hybrid DFT (HSE06) gives cubic lead hafnate (relaxed from Pmmm) a theoretical energy band gap of 3.54 eV. When PbHfO3 (perovskite, Pbam) is measured, the band gap is 3.4 eV (optical measurement).
DFT-PBEsol gives T2-Mo₅B₂Si (under 20 GPa) a theoretical energy band gap of 0.00 eV. In the lab, Mo5B2Si (I4/mcm) at ambient pressure shows a band gap of 0 eV (a metal, no gap).
hybrid DFT (HSE06) predicts that an atomically thin sheet of PtSe₂ (platinum diselenide) has a theoretical energy band gap of 1.93 eV.
HSE06@PBE gives MgGeN₂ (magnesium germanium nitride) (P3m1, #156) (under uniaxial strain of -1.5% in the [0001] direction) a theoretical energy band gap of 1.49 eV. When MgGeN2 (Pna21) is measured, the band gap is 4.28 eV (film, optical transmittance).
PBE0 predicts that Cs₂TiF₆ (caesium hexafluorotitanate) (P3̄m1, #164) (biaxially strained by +1.5% in the (0001) plane, cell otherwise fixed) has a theoretical energy band gap of 7.95 eV.
vdW-DF2 predicts that YTiO₃ (Pm3̄m, #221) has a theoretical energy band gap of 0.00 eV. Measurements on YTiO3 (phase not stated) find a band gap of 1.0 eV (Mott insulating phase, approximate).
GW (G₀W₀@PBE) gives Hf3ZrO8 (P-4m2) (+1.2% biaxial strain in the (001) plane) a theoretical energy band gap of 5.74 eV.
WC gives SnGeO₄ (Cmmm, #65) ((010)-plane biaxial strain: +3%) (remark: doubtful: the result may owe much to the strain of another method's geometry) a theoretical energy band gap of 0.00 eV.
AM05 gives alpha-cristobalite silicon dioxide a theoretical energy band gap of 5.82 eV. Experiment gives SiO2 (amorphous, fused silica) a band gap of 8.9 eV.
DFT-PBEsol gives Ga6P5As (Pmm2) a theoretical energy band gap of 1.24 eV.
hybrid DFT (HSE06) gives wurtzite boron nitride ((0001)-plane biaxial strain: -2.4%) a theoretical energy band gap of 6.44 eV. In experiments on unstrained BN (phase not stated), the band gap is 6.0 eV.
PW91 predicts that SiGe (P63mc) (-4.5% biaxial strain in the (0001) plane) has a theoretical energy band gap of 0.00 eV. Experimentally, Si0.5Ge0.5 (alloy, amorphous) has an optical gap of 1.43 eV (film, hydrogenated a-Si,Ge:H, about 50 at.% Ge, magnetron sputtered, Tauc plot).
HSE06@PBE predicts that Mg₂Sb₂O₇ (C2/m, #12) has a theoretical energy band gap of 4.07 eV.
DFT (r2SCAN) gives L10 iron palladium (P4/mmm, #123) (magnetic ordering: ferromagnetic) a theoretical energy band gap of 0.00 eV.
hybrid DFT (HSE06) predicts that an atomically thin sheet of GeSc₂Se₄ has a theoretical energy band gap of 0.54 eV.
DFT (LDA) gives In₂GaAlO₆ (R3, #146) ((0001)-plane biaxial strain: +1.6%) a theoretical energy band gap of 1.67 eV.